monoclinic GaAlCuLiSe4 (C2, #5) by r²SCANh -> calculated energy gap 1.91 eV
chalcopyrite zinc silicon arsenide by LDA -> calculated energy gap 0.98 eV [measured: band gap 1.7 eV (chalcopyrite, 300 K, direct)]
TaMnSe5 (P21/m) by HSE06 (remark: not the ground state) -> calculated energy gap 0.00 eV
trigonal TaHfScO6 (P-31c, #163), -1.5% equibiaxial strain in (0001) by HSE06 -> calculated energy gap 5.25 eV
triclinic C16H11N3 (P-1, #2), at 3 GPa by LDA -> calculated energy gap 1.56 eV
orthorhombic ordered Hf1.5Ti0.5Cu (Amm2, #38) by HSE06 -> calculated energy gap 0.00 eV
tetragonal silver zinc tin sulfide (I-42m, #121) by PBEsol (remark: doubtful: the gap is so narrow that the bands may be crossed or inverted) -> calculated energy gap 0.13 eV
tetragonal BiBa4Te2Br (I4/mmm, #139) by HSE06 -> calculated energy gap 1.12 eV
orthorhombic sulphur dioxide (Aea2, #41), at 1.5 GPa by HSE06+D3 -> calculated energy gap 4.18 eV
trigonal PtTiS3Te (P3m1, #156) by rev-vdW-DF2 -> calculated energy gap 0.00 eV
triclinic GaB4As3PSb (P1, #1) by BLYP+D3(BJ) -> calculated energy gap 1.21 eV
rhombohedral GeSc2Se2Te2 (R-3m, #166) by LAK -> calculated energy gap 0.00 eV
tetragonal Sn2In2Ag3 (I4mm, #107) by PBEsol -> calculated energy gap 0.00 eV
triclinic Hg4Cd2Se3S3 (P1, #1), +1% equibiaxial strain in (010) by PBEsol+D3(BJ) -> calculated energy gap 0.00 eV
rhombohedral C3H12AlN (R3m, #160), at 2 GPa by HSE06+D3 -> calculated energy gap 6.78 eV
simple cubic phosphorus, at 5 GPa by HSE06+D3(BJ) -> calculated energy gap 0.00 eV [measured: P (black phosphorus (orthorhombic), Cmce) at ambient pressure: band gap 0.33 eV (4.4 K, scanning tunneling spectroscopy)]
MgTiO3 (R-3), R-3 order with 62% unlike pairs by HSE06 -> calculated energy gap 4.73 eV [measured: MgTiO3 (geikielite, R-3): band gap 3.7 eV]
Sn (Cmcm) by SCAN+rVV10 -> calculated energy gap 0.00 eV [measured: Sn (Fd-3m): band gap 0 eV (at an unstated temperature)]
tetragonal yttrium tantalate (P-4m2, #115), keeping the BiTaO4 lattice by WC -> calculated energy gap 2.44 eV [measured: unstrained YTaO4 (phase not stated): optical gap 5.1 eV (absorbance spectrum)]
tetragonal Y2Sr2O5 (P4/mmm, #123) by PBEsol -> calculated energy gap 2.09 eV
trigonal SnPb3Hg2S6 (P3m1, #156) by r²SCAN -> calculated energy gap 0.20 eV
orthorhombic W3TaS4Se4 (Imm2, #44), under biaxial strain of -2.4% in the (010) plane, other dimensions fixed by HISS -> calculated energy gap 0.00 eV
Pd3Cu3Sn2 (Pmmm), on the lattice of Ni3Cu3Sn2 by PBEsol -> calculated energy gap 0.00 eV
SrMg6Al2 (P4/mmm), +0.75% biaxial strain in the (001) plane by PBEsol -> calculated energy gap 0.00 eV
rhombohedral TaLi7O6 (R3, #146), under biaxial strain of +1% in the (10-10) plane, other dimensions fixed by evGW0@r²SCAN -> calculated energy gap 7.33 eV
MgZnSe2 (Fdd2) by CAM-B3LYP -> calculated energy gap 5.65 eV
Sr3Ga2As4 (C2/c), +0.8% biaxial strain in the (100) plane by HSE06 -> calculated energy gap 1.35 eV
hexagonal trichloroborane (P6_3/m, #176), at 8 GPa by LDA -> calculated energy gap 3.19 eV
Ba3SrNi4O8 (Imm2), +0.5% uniaxial strain along [001] by PBEsol -> calculated energy gap 0.27 eV
SrIn2SnO6 (R-3), +1% biaxial strain in the (0001) plane, other dimensions held by PBEsol -> calculated energy gap 2.23 eV
Au4SrAs2 (R-3m) by r²SCAN -> calculated energy gap 0.00 eV
orthorhombic Ga2BaB2O7 (Cmcm, #63) by HSEsol -> calculated energy gap 5.87 eV